DFT results

r²SCAN+U predicts that scheelite-type MoSrO4 has a bulk modulus of 73 GPa. Measurements on it find a bulk modulus of 73 GPa (from elastic constants compiled in Landolt-Börnstein).
r2SCAN meta-GGA gives orthorhombic NbHfB2 in No. 38 a bulk modulus of 233 GPa.
r2SCAN meta-GGA predicts that hexagonal GaSr3 in No. 176 has a bulk modulus of 18 GPa.
r2SCAN meta-GGA predicts that tetragonal Al3Ru in No. 136 has a bulk modulus of 123 GPa.
r2SCAN meta-GGA predicts that GdTe2 in Immm has a bulk modulus of 46 GPa.
r2SCAN meta-GGA gives tetragonal BeAg2SiTe4 in No. 121 a bulk modulus of 49 GPa.
r²SCAN+U+rVV10 predicts that KCu3P3O8F6 in C2/c has a bulk modulus of 43 GPa.
r2SCAN meta-GGA predicts that orthorhombic Ti4BN2 in No. 63 has a bulk modulus of 229 GPa.
r²SCAN+rVV10 gives tetragonal ZnZr2Sb3 in No. 115 a bulk modulus of 97 GPa.
r2SCAN meta-GGA gives orthorhombic AlMoZr in No. 63 a bulk modulus of 152 GPa.
r²SCAN+rVV10 predicts that tetragonal ZnCd4Se5 in No. 82 has a bulk modulus of 57 GPa.
r2SCAN meta-GGA predicts that orthorhombic ZnZrHf2N in No. 63 has a bulk modulus of 155 GPa.
r2SCAN meta-GGA gives cubic CoMn3Si in No. 198 a bulk modulus of 131 GPa.
r2SCAN meta-GGA gives ScMgMo in P4/nmm a bulk modulus of 74 GPa.
r²SCAN+rVV10 predicts that MgGa2S4 in R-3m has a bulk modulus of 43 GPa.
r²SCAN+U gives LiCr(CO3)2 in R-3 a bulk modulus of 84 GPa.
r2SCAN meta-GGA predicts that cubic Sc5AgS8 in No. 216 has a bulk modulus of 76 GPa.
r²SCAN+rVV10 predicts that half-Heusler RuNbSb in No. 216 has a bulk modulus of 187 GPa.
r²SCAN+U predicts that CaLaMnNbO6 in P21 has a bulk modulus of 148 GPa.
r2SCAN meta-GGA gives HfTi2C in C2/m a bulk modulus of 125 GPa.
r²SCAN+rVV10 gives rhombohedral SbAsTeSe2 in No. 160 a bulk modulus of 36 GPa.
r2SCAN meta-GGA predicts that orthorhombic CaLiP in No. 62 has a bulk modulus of 51 GPa.
r2SCAN meta-GGA gives Zr2AsS in R3m a bulk modulus of 129 GPa.
r2SCAN meta-GGA gives monoclinic Ge3Se4 in No. 12 a bulk modulus of 51 GPa.
r²SCAN+rVV10 gives RbSn2Sb2 in C2/m a bulk modulus of 31 GPa.
r²SCAN+rVV10 predicts that monoclinic Ga2Ag2Te3S in No. 5 has a bulk modulus of 50 GPa.
r2SCAN meta-GGA predicts that tetragonal Sn3InSc2 in No. 141 has a bulk modulus of 70 GPa.
r2SCAN meta-GGA gives tetragonal SnFeCu2S4 in No. 121 a bulk modulus of 76 GPa.
r²SCAN+U gives triclinic NiAsO3 in No. 1 a bulk modulus of 99 GPa.
r2SCAN meta-GGA gives orthorhombic VZrP in No. 62 a bulk modulus of 185 GPa.
r²SCAN+rVV10 gives monoclinic Sn2Li2Se3 in No. 12 a bulk modulus of 26 GPa.
r2SCAN meta-GGA predicts that Mo3N2 in R-3m has a bulk modulus of 339 GPa.